Simulation summary

| Crystal | Symmetry | System | measured | Theory | Remark | Result |
|---|---|---|---|---|---|---|
| Mg₂STe | P3m1 | at 2 GPa | - | DFT (PBEsol) | doubtful: two programs disagree under PBEsol | c-axis phonon thermal conductivity κph at T = 300 K 5.352 W/m·K |
| HgZn₇S₆Te₂ | P3m1 | +2% biaxial strain in the (0001) plane | - | r2SCAN meta-GGA | doubtful | c-axis phonon thermal conductivity κph at T = 300 K 1.648 W/m·K |
| Mg₃N₂ (trimagnesium dinitride) | P6₃/mmc | +2% biaxial strain in the (0001) plane | - | r2SCAN meta-GGA | doubtful | c-axis phonon thermal conductivity κph at T = 300 K 12.40 W/m·K |
| AgGa₃As₂Se₂ | P4̄m2 | - | - | r2SCAN meta-GGA | doubtful | c-axis phonon thermal conductivity κph at T = 300 K 1.100 W/m·K |
| AlB₂N₂P | I4̄m2 | -1.5% uniaxial strain along [110] | - | DFT (PBEsol) | doubtful | c-axis phonon thermal conductivity κph at T = 300 K 62.28 W/m·K |
| AlB₂As₃ | I4̄m2 | - | - | r2SCAN meta-GGA | doubtful: two programs disagree under PBEsol | c-axis phonon thermal conductivity κph at T = 300 K 66.12 W/m·K |
| CdHg₂Zn₃Te₆ | P3m1 | - | - | r2SCAN meta-GGA | doubtful | c-axis phonon thermal conductivity κph at T = 300 K 0.693 W/m·K |
| AlBN₂ | R3m | - | - | r2SCAN meta-GGA | doubtful | c-axis phonon thermal conductivity κph at T = 300 K 34.55 W/m·K |
| HfS₂ (hafnium(IV) sulfide) | R3̄m | - | - | rVV10 | doubtful: two programs disagree under rVV10 | c-axis phonon thermal conductivity κph at T = 300 K 2.459 W/m·K |
| YScO₂S | P4mm | - | - | r2SCAN meta-GGA | doubtful | c-axis phonon thermal conductivity κph at T = 300 K 9.973 W/m·K |
| BiLuO₃ | R3c | - | - | DFT (PBEsol) | doubtful | c-axis phonon thermal conductivity κph at T = 300 K 3.457 W/m·K |
| Ag₂GaBS₄ | I4̄ | - | - | r2SCAN meta-GGA | doubtful | c-axis phonon thermal conductivity κph at T = 300 K 0.951 W/m·K |
| Cd₃MgS₂Te₂ | R3m | - | - | r2SCAN meta-GGA | doubtful: two programs disagree under PBEsol | c-axis phonon thermal conductivity κph at T = 300 K 2.735 W/m·K |
| CuAu-ordered AISe | - | - | AgInSe2 (I-42d): thermal conductivity = 3 W/(m K) (298 K) | r2SCAN meta-GGA | doubtful | c-axis phonon thermal conductivity κph at T = 300 K 1.058 W/m·K |
| MgZn4S4Se | R3m | - | - | r2SCAN meta-GGA | doubtful | c-axis phonon thermal conductivity κph at T = 300 K 10.81 W/m·K |
| CaBr₂ (calcium dibromide) | R3̄m | - | - | r2SCAN+D3(BJ) | doubtful: two programs disagree under rev-vdW-DF2 | c-axis phonon thermal conductivity κph at T = 300 K 0.953 W/m·K |
| Cd₇S₅Se₂ | R3m | - | - | DFT (PBEsol) | doubtful | c-axis phonon thermal conductivity κph at T = 300 K 6.275 W/m·K |
| K₂Mg₂AsSb | P4mm | - | - | r2SCAN meta-GGA | doubtful | c-axis phonon thermal conductivity κph at T = 300 K 1.211 W/m·K |
| BeHgSi2P4 | I-4 | - | - | DFT (PBEsol) | doubtful | c-axis phonon thermal conductivity κph at T = 300 K 13.94 W/m·K |
| MgCN₂ (magnesium carbodiimide) | P6₃/mmc | +2.25% shear strain between [1-100] and [11-20] | - | DFT (PBEsol) | doubtful | c-axis phonon thermal conductivity κph at T = 300 K 17.09 W/m·K |
| Cu₂TlAlS₄ | I4̄2m | - | - | r2SCAN meta-GGA | doubtful | c-axis phonon thermal conductivity κph at T = 300 K 4.605 W/m·K |
| beta-cristobalite-type germanium(IV) oxide | I4̄2d | +3% biaxial strain in the (001) plane | GeO2 (P42/mnm): thermal conductivity = 52.9 W/(m K) (film, 1100 nm, along c, 300 K, time-domain thermoreflectance) | r2SCAN meta-GGA | doubtful: two programs disagree under PBEsol | c-axis phonon thermal conductivity κph at T = 300 K 6.984 W/m·K; isotopically pure lattice thermal conductivity κ_pure at 300 K, averaged over x, y and z 10.95 W/m·K |
| wurtzite zinc telluride | P6₃mc | - | ZnTe (F-43m): thermal conductivity = 0.18 W/(cm K) (300 K, lattice part) | r2SCAN meta-GGA | doubtful: two programs disagree under PBEsol | c-axis phonon thermal conductivity κph at T = 300 K 17.59 W/m·K |
| Zn₃S₂Se | P31m | - | - | r2SCAN meta-GGA | doubtful | c-axis phonon thermal conductivity κph at T = 300 K 17.27 W/m·K |